{"formula": "Sr-In compound Sr₂In", "sg": "No. 139", "case": "neutral In on the Sr site, 27-atom supercell, In-rich conditions", "xc": "DFT-PBEsol", "formation energy [eV]": -0.1}
{"formula": "TlNiGaF₆ (thallium nickel gallium fluoride)", "sg": "No. 149", "case": "neutral Li interstitial, 27-atom supercell", "xc": "r2SCAN+rVV10", "net spin moment of the cell [μB]": 5, "largest spin moment on one atom [μB]": 1.507}
{"formula": "ordered Sn₀.₅Ge₀.₅Si₂N₄", "sg": "No. 82", "case": "neutral vacant Sn site, 56-atom supercell", "xc": "r2SCAN-L", "calculated gap between filled and empty levels [eV]": 0.601}
{"formula": "Cs3RbCu2P2", "sg": "Pm", "case": "neutral Cu-on-P antisite (10-fold site), 32-atom cell, from the pure elements", "xc": "AM05", "remark": "doubtful: it includes the strain energy of another functional's geometry", "formation energy [eV]": 3.6}
{"formula": "Sr-Au-Al compound Sr₂Au₃Al₆", "sg": "No. 189", "case": "(101̄0)-oriented surface, t_film = 13.7 Å", "xc": "DFT-HSE06", "remark": "doubtful", "density of states within about 0.2 eV of the Fermi level [states/eV per atom]": 0.359}
{"formula": "ordered Ga₀.₄Al₀.₆N", "sg": "No. 44", "xc": "DFT-r2SCAN", "lattice constant a [Å]": 3.128, "lattice constant b [Å]": 15.64, "lattice constant c [Å]": 4.414}
{"formula": "Ag₃AsS₄ (silver thioarsenate)", "sg": "No. 31", "case": "Nb atom occupying an As lattice site, sublattice concentration 1/4", "xc": "AM05", "calculated widest gap near the Fermi level [eV]": 0.752, "calculated gap between filled and empty levels [eV]": 0.752}
{"formula": "ordered InP₀.₅Sb₀.₅", "sg": "No. 11", "case": "(010)-oriented surface, t_film = 5.5 Å", "xc": "WC", "remark": "doubtful", "work function [eV]": 4.6}
{"formula": "CsYbS₂ (cesium ytterbium sulfide)", "sg": "No. 194", "case": "Se atom occupying a S lattice site, sublattice concentration 1/16", "xc": "DFT-PBEsol", "density of states within about 0.4 eV of the Fermi level [states/eV per atom]": 3.137}
{"formula": "NbNiSi (niobium nickel silicide)", "sg": "No. 129", "case": "Ga atom occupying a Si lattice site, sublattice concentration 1/8", "xc": "DFT-r2SCAN", "lattice constant a [Å]": 3.561, "lattice constant c [Å]": 6.428, "mean distance from the doped site to its 4 nearest neighbours [Å]": 2.373, "change in volume per atom [%]": 0.784}
{"formula": "BaCF", "sg": "No. 12", "case": "(010)-oriented surface, t_film = 4.3 Å", "xc": "DFT-HSE06", "mean distance to the nearest neighbour [Å]": 2.065, "distance between the film's outermost nuclei [Å]": 2.131, "shortest distance between two atoms [Å]": 1.252}
{"formula": "ordered PtS₁.₅Se₀.₅", "sg": "No. 8", "case": "2D sheet, 2 monolayers", "xc": "HSE06+D3", "remark": "doubtful", "ionization potential [eV]": 6.5}
{"formula": "W5RuPt4", "sg": "P4/mmm", "xc": "vdW-DF3-opt1", "calculated band gap [eV]": 0.0}
{"formula": "CoNi5Zn6", "sg": "Cmmm", "xc": "DFT-PBEsol", "remark": "doubtful: it relaxed to a cell whose proportions differ from the given one's by over 8%", "calculated band gap [eV]": 0.0}
{"formula": "LaTaN2O", "sg": "Fmmm", "xc": "RS-DDH", "onset of strong absorption (10 per μm) [eV]": 1.967, "reflectance at 589 nm [%]": 31.27, "refractive index at 589 nm": 3.424, "extinction coefficient at 589 nm": 0.597, "refractive index at 193 nm": 2.057, "extinction coefficient at 193 nm": 1.161}
{"formula": "Ta₂C (tantalum hemicarbide)", "sg": "No. 62", "xc": "PET-OMat-S (machine-learned potential)", "formation energy [eV/atom]": -0.6, "expt.": "Ta2C (P-3m1): formation enthalpy -200.4 kJ/mol (powder, 298 K, torsion-effusion CO equilibrium pressures at 1740-1900 K)"}
{"formula": "B3NPAs", "sg": "Cm", "case": "neutral B-on-As antisite, 24-atom cell", "xc": "GFN1-xTB (tight binding)", "density of states within about 0.4 eV of the Fermi level [states/eV per atom]": 0.130}
{"formula": "Co-Pd compound Co₅Pd", "sg": "No. 164", "xc": "EAM (force field)", "shear modulus (Hill average) [GPa]": 60.15, "Young's modulus (Hill average) [GPa]": 162.7, "elastic constant C11 [GPa]": 256.9, "elastic constant C12 [GPa]": 157.3, "elastic constant C13 [GPa]": 125.8, "elastic constant C33 [GPa]": 321.0}
{"formula": "MgS₂O₇ (magnesium pyrosulfate)", "sg": "No. 2", "case": "Sb atom occupying a Mg lattice site (site 1 of 2), 25% Sb substitution", "xc": "DFT-HSE06", "mean distance from the doped site to its 6 nearest neighbours [Å]": 2.554, "change in volume per atom [%]": 5.791}
{"formula": "AgCd₂InSe₄ (silver cadmium indium selenide)", "sg": "No. 121", "case": "Ga atom occupying an In lattice site, sublattice concentration 1/4", "xc": "LMBJ", "calculated widest gap near the Fermi level [eV]": 1.464, "calculated gap between filled and empty levels [eV]": 1.464}
{"formula": "Ca-Rh-Pd compound Ca₄RhPd₃", "sg": "No. 123", "xc": "DFT-r2SCAN", "density of states within about 0.4 eV of the Fermi level [states/eV per atom]": 0.378}
{"formula": "Ni-Au-Sn compound NiAuSn₂", "sg": "No. 59", "xc": "DFT-HSE06", "remark": "doubtful: it includes the strain energy of another functional's geometry", "formation energy [eV/atom]": -0.2}
{"formula": "Zr₄InSiC₂", "sg": "No. 187", "xc": "PET-OMat-S (machine-learned potential)", "lowest optical phonon at the zone centre (negative if imaginary) [cm⁻¹]": 64.77}
{"formula": "Zr-Co-Ag compound Zr₄CoAg", "sg": "No. 123", "case": "(110)-oriented surface, t_film = 4.5 Å", "xc": "DFT-r2SCAN", "magnetic moment [μB/atom]": 0.2}
{"formula": "Mo-Cr compound MoCr₂", "sg": "No. 227", "case": "neutral Mo on the Cr site, 24-atom supercell, Mo-rich conditions", "xc": "vdW-DF2", "remark": "doubtful: it includes the strain energy of another functional's geometry", "formation energy [eV]": 1.5}
{"formula": "CsAgO (cesium silver oxide)", "sg": "No. 139", "xc": "MACE-MPA-0 (machine-learned potential)", "formation energy [eV/atom]": -0.9}
{"formula": "GdNbO₄ (gadolinium niobate)", "sg": "No. 15", "case": "vanadium atom occupying a Nb lattice site, sublattice concentration 1/4", "xc": "DD-RSH-CAM", "calculated widest gap near the Fermi level [eV]": 5.692, "calculated gap between filled and empty levels [eV]": 5.692, "net spin moment of the cell [μB]": 28, "largest spin moment on one atom [μB]": 6.920, "expt.": "undoped GdNbO4 (monoclinic fergusonite, C2/c): band gap 4.93 eV (powder, UV-vis diffuse reflectance)"}
{"formula": "O3-type sodium titanium disulfide", "case": "(112̄0)-oriented surface, t_film = 13.9 Å", "xc": "DFT-HSE06", "density of states within about 0.2 eV of the Fermi level [states/eV per atom]": 0.251}
{"formula": "Sr-Pd-Bi compound SrPd₄Bi₂", "sg": "No. 136", "xc": "PET-OMat-S (machine-learned potential)", "shear modulus (Hill average) [GPa]": 22.22, "Young's modulus (Hill average) [GPa]": 61.14, "elastic constant C11 [GPa]": 91.67, "elastic constant C12 [GPa]": 69.00, "elastic constant C13 [GPa]": 77.21, "elastic constant C33 [GPa]": 126.3}
{"formula": "ordered In₀.₂₅Al₀.₇₅As₀.₃₇₅Sb₀.₆₂₅", "sg": "No. 160", "case": "neutral vacant Al site (site 4 of 6), vs. pure elements, 48 atoms/cell", "xc": "SOGGA", "remark": "doubtful: it includes the strain energy of another functional's geometry", "formation energy [eV]": 3.2}
{"formula": "ordered Cd₀.₆₂₅Zn₀.₃₇₅S₀.₈₇₅Te₀.₁₂₅", "sg": "No. 8", "xc": "DFT-r2SCAN", "calculated widest gap near the Fermi level [eV]": 1.474, "calculated gap between filled and empty levels [eV]": 1.474}
{"formula": "BeZnS₂ (beryllium zinc sulfide)", "sg": "No. 26", "case": "(010)-oriented surface, t_film = 18.8 Å", "xc": "PET-OMAD-S (machine-learned potential)", "surface energy [J/m2]": 0.6}